DFT results

Formula, Symmetry, System, experiment, Method, Remark, Result
tetragonal AsAu₂Bi, I4̄2d, on the lattice of Tl2AsBi, -, r2SCAN, -, D(E) averaged from about 0.2 eV below to about 0.2 eV above EF 0.845 states/eV per atom
Co3NiAl2, Cm, -1.6% biaxial strain in the (100) plane, -, PBEsol, -, D(E) averaged from about 0.2 eV below to about 0.2 eV above EF 1.101 states/eV per atom; near-EF spin polarization -34.04 %; largest atomic spin magnetic moment 0.894 μ_B; energy difference ΔE with respect to the unstrained lattice 1.749 meV atom⁻¹; half-trace of the in-plane stress tensor (compression negative) -1.768 GPa
tetragonal Al₂FeLaO₆, P4/mmm, -, -, LDA, not the ground state, D(E) averaged from about 0.2 eV below to about 0.2 eV above EF 0.129 states/eV per atom; near-EF spin polarization -74.64 %; largest atomic spin magnetic moment 3.825 μ_B
hexagonal CuGeNi₆, P6̄m2, -, -, N12, -, D(E) averaged from about 0.2 eV below to about 0.2 eV above EF 1.256 states/eV per atom; near-EF spin polarization -35.20 %; largest atomic spin magnetic moment 0.197 μ_B
Fe2P-type palladium silicide, -, +0.75% uniaxial strain along [11-20], -, LAK, -, D(E) averaged from about 0.2 eV below to about 0.2 eV above EF 0.200 states/eV per atom
monoclinic Cu₂Se₄TiTl₂, C2/m, -, -, r2SCAN, -, D(E) averaged from about 0.2 eV below to about 0.2 eV above EF 0.146 states/eV per atom
AuSn, P6/mmm, -, -, vdW-DF-cx, doubtful, D(E) averaged from about 0.2 eV below to about 0.2 eV above EF 0.490 states/eV per atom
cubic NbO₆PbTi₂, Fm3̄m, at 8 GPa, -, SCAN, "doubtful: a missing or small moment may come from starting with too little spin, or none", D(E) averaged from about 0.2 eV below to about 0.2 eV above EF 0.620 states/eV per atom; largest atomic spin magnetic moment 0.000 μ_B
rhombohedral CLu₂, R3̄m, -, -, MS0, -, D(E) averaged from about 0.2 eV below to about 0.2 eV above EF 0.600 states/eV per atom; Fermi velocity averaged over the Fermi surface 2.034 10⁵ m/s
VRuCoNi, Pmmm, -, -, r2SCAN, doubtful, D(E) averaged from about 0.2 eV below to about 0.2 eV above EF 0.586 states/eV per atom; Fermi velocity averaged over the Fermi surface 3.835 10⁵ m/s; near-EF spin polarization -41.51 %; arithmetic mean of the Voigt and Reuss shear moduli 120.5 GPa; Young's modulus (Voigt–Reuss–Hill average) 306.2 GPa; largest atomic spin magnetic moment 1.627 μ_B
ZrSi2, Cmcm, "+2.25% uniaxial strain along [100], other dimensions held", -, MVS, "doubtful: the k-mesh, or the interpolation on it, may be too coarse", D(E) averaged from about 0.2 eV below to about 0.2 eV above EF 0.241 states/eV per atom
cubic GeIrMnMo, F4̄3m, -, -, rSCAN, doubtful, D(E) averaged from about 0.2 eV below to about 0.2 eV above EF 0.306 states/eV per atom; Fermi velocity averaged over the Fermi surface 3.289 10⁵ m/s; near-EF spin polarization 79.10 %; largest atomic spin magnetic moment 3.132 μ_B
A15 AuV₃, Pm3̄n, "+1% uniaxial strain along [001], other dimensions held", -, HSE06, -, D(E) averaged from about 0.2 eV below to about 0.2 eV above EF 0.595 states/eV per atom
tetragonal Ni₃Rh₅, I4̄m2, -, -, HSEsol, -, D(E) averaged from about 0.2 eV below to about 0.2 eV above EF 0.613 states/eV per atom; near-EF spin polarization -14.59 %; largest atomic spin magnetic moment 1.117 μ_B
Cr2Os, Fd-3m, -, -, WC, -, D(E) averaged from about 0.2 eV below to about 0.2 eV above EF 0.759 states/eV per atom
orthorhombic AlMg₂Si₂, Immm, -, -, PBEsol, -, D(E) averaged from about 0.2 eV below to about 0.2 eV above EF 0.352 states/eV per atom; arithmetic mean of the Voigt and Reuss shear moduli 26.76 GPa; Young's modulus (Voigt–Reuss–Hill average) 71.15 GPa; Poisson's ratio (Hill) 0.329; vL (polycrystal) 6.558 km/s; transverse elastic wave velocity in the polycrystal 3.309 km/s
Gd3Cd7, Cmmm, -, -, HSEsol, -, D(E) averaged from about 0.2 eV below to about 0.2 eV above EF 0.394 states/eV per atom; near-EF spin polarization -4.12 %; largest atomic spin magnetic moment 7.309 μ_B
tetragonal Cd₄Ge₃Sr, P4/mmm, -, -, PBEsol, -, D(E) averaged from about 0.2 eV below to about 0.2 eV above EF 0.235 states/eV per atom
tetragonal La₃N₂Sn, I4/mmm, at 2 GPa, -, BEEF-vdW, -, D(E) averaged from about 0.2 eV below to about 0.2 eV above EF 0.569 states/eV per atom
L10 FeNi, -, +1.12% shear strain between [100] and [001], "unstrained FeNi (alloy, Fm-3m): ordered moment = 2.6 μB (for Fe, neutron diffuse scattering)", OFR2, -, D(E) averaged from about 0.2 eV below to about 0.2 eV above EF 0.589 states/eV per atom; Fermi velocity averaged over the Fermi surface 5.024 10⁵ m/s; near-EF spin polarization -42.88 %; largest atomic spin magnetic moment 2.650 μ_B; energy difference ΔE with respect to the unstrained lattice 0.841 meV atom⁻¹; stress in shear 1.551 GPa
tetragonal CoMn₃Ni₄, P4/mmm, +3% biaxial strain in the (001) plane, -, PBEsol, -, D(E) averaged from about 0.2 eV below to about 0.2 eV above EF 1.412 states/eV per atom; near-EF spin polarization 9.39 %; largest atomic spin magnetic moment 2.012 μ_B; half-trace of the in-plane stress tensor (compression negative) 7.135 GPa
hexagonal AlPt₂SiZn₄, P6̄m2, -, -, HSE06, -, D(E) averaged from about 0.2 eV below to about 0.2 eV above EF 0.120 states/eV per atom
monoclinic CrRu₂, C2/m, +2.4% biaxial strain in the (001) plane, -, rMGGAC, -, D(E) averaged from about 0.2 eV below to about 0.2 eV above EF 1.030 states/eV per atom
monoclinic FeTe₄Ti₂, C2/m, -, -, PBEsol, -, D(E) averaged from about 0.2 eV below to about 0.2 eV above EF 0.706 states/eV per atom